PBEsol predicts that monoclinic ZnTeO4 (P2/c, no. 13) has a formation energy of -1.16 eV per atom.
HSE06 gives Mg7Zn8AlOF31 (Cm) a calculated least direct gap of 5.47 eV.
r2SCAN predicts that the (311) surface of cubic Rb2LiLaH6 (Fm-3m, no. 225) (remark: perhaps lowered by a distortion) has a surface energy of 0.35 J/m².
HSE06 predicts that monoclinic Ba2SrZrW2O5N4 (Cc, no. 9) has a calculated least direct gap of 3.26 eV and a calculated band gap with spin-orbit coupling of 1.86 eV.
G0W0 from r²SCAN (with r²SCAN's spin-orbit coupling added) predicts that monoclinic PbAs2O6 (C2/c, no. 15) has a calculated least direct gap by G0W0 with spin-orbit coupling of 5.18 eV and a calculated excess of the least direct gap over the band gap by G0W0 with spin-orbit coupling of 0.00 eV.
r2SCAN gives Heusler Rh2MnGe (Fm-3m, no. 225) a largest atomic moment of 3.87 μB, a magnetisation of 1.06 T, a size of the spin polarisation at Fermi level of 83 % and a lead of parallel spins over the best other order of 150 meV per magnetic atom. Experiment gives Rh2MnGe (Fm-3m) a saturation moment per atom of 1.155 μB (saturation magnetisation).
r2SCAN predicts that tetragonal SrCaEr6Ir14Si14 (P4mm, no. 99) has a density of 11.55 g/cm³, an energy above competing phases of 20 meV/atom and a states at Fermi level of 0.31 per eV per atom.
HSE06 with spin-orbit coupling where it matters, averaged at 300 K, over all directions predicts that orthorhombic B3PS3 (C2221, no. 20) (carriers: holes) has a mean hole mass in HSE06 of 0.74 mₑ.
r2SCAN gives the (110) surface of orthorhombic SmCo2RuB2 (Cmmm, no. 65) a surface energy of 2.35 J/m².
r2SCAN predicts that Ac2SeS (R-3m) has a net magnetic moment of 0.00 μB per atom.
r2SCAN predicts that MgSb2O5 (P-1) has a net magnetic moment of 0.00 μB per atom.
r2SCAN predicts that tetragonal CaCo7Si3 (I4/mmm, no. 139) has a formation energy of -0.30 eV per atom.
RPBE against the same structure relaxed again gives cubic PaAl3 (Pm-3m, no. 221) (compare: structure) an energy in RPBE above the lower structure in its try's report of 15 meV per atom.
r2SCAN predicts that tetragonal LaPb7 (P4/mmm, no. 123) has a bulk modulus of 48 GPa.
HSE06 predicts that orthorhombic MgHfSi2O7 (Imma, no. 74) has a calculated least direct gap of 5.23 eV.
HSE06 gives GdHf3Ti7AsO24 (P1) a calculated band gap of 4.74 eV.
r²SCAN+rVV10 predicts that SrBi2O4 (P21/m) has a density of 7.55 g/cm³ and a cohesive energy of 4.46 eV/atom. Experimentally, SrBi2O4 (C2/m) has a density of 7.392 g/cm³ (from XRD lattice parameters).
r2SCAN gives orthorhombic BaGeC (Cmcm, no. 63) a bulk modulus of 52 GPa.
r2SCAN predicts that delafossite cuprous chromite has a volume of 10.8 Å³ per atom. In the lab, it shows a volume of 10.91 Å³/atom (diffraction).
r2SCAN predicts that the (010) surface of orthorhombic PdPt2As (Cmcm, no. 63) has a surface energy of 0.80 J/m².
r2SCAN gives V3WC3 (I-43m) a volume of 10.2 Å³ per atom.
r2SCAN predicts that rhombohedral TiTaAuN (R-3m, no. 166) has a shear modulus of 73 GPa and a Young's modulus of 197 GPa.
r2SCAN gives monoclinic MnAl2 (C2/c, no. 15) a formation energy of -0.23 eV per atom.
r2SCAN gives RuIn3 (P42/mnm) a density of 8.22 g/cm³ and a cohesive energy of 3.62 eV/atom.
r2SCAN gives BaCaZr2O6 (Pmn21) a volume of 13.9 Å³ per atom.
r2SCAN predicts that Mn5GeSi2 (Cmcm) has a shear modulus of 81 GPa and a Young's modulus of 204 GPa.
r2SCAN predicts that the (101) surface of tetragonal Fe4Ni5Al10 (I4/m, no. 87) has a surface energy of 2.07 J/m².
a search for surface states (r²SCAN+rVV10) predicts that rhombohedral Si2O3Cl2 (R-3, no. 148) (remark: a learned potential puts a cut that couldn't be used 0.31 J/m² lower) has a calculated part of the gap that surface states fill of 4.15 eV, a calculated reach of filled surface states into the gap of 2.37 eV and a calculated reach of empty surface states into the gap of 1.78 eV.
r²SCAN+rVV10 gives orthorhombic Ba2NbSi2 (Ibam, no. 72) a density of 4.39 g/cm³, an energy above competing phases of 238 meV/atom, a cohesive energy of 4.53 eV/atom and a states at Fermi level of 0.04 per eV per atom.
r²SCAN+rVV10 predicts that SnTaS3 (P1) has a largest atomic moment of 0.28 μB, a magnetisation of 0.00 T, a size of the spin polarisation at Fermi level of 0.00 % and a lead of parallel spins over the best other order of -9 meV per magnetic atom.
r²SCAN+rVV10 gives monoclinic Cd31CmPTe23S8 (Cm, no. 8) an energy above competing phases of 34 meV/atom.
HSE06 predicts that cubic Sr3IrO6 (Ia-3, no. 206) has a calculated least direct gap of 2.21 eV.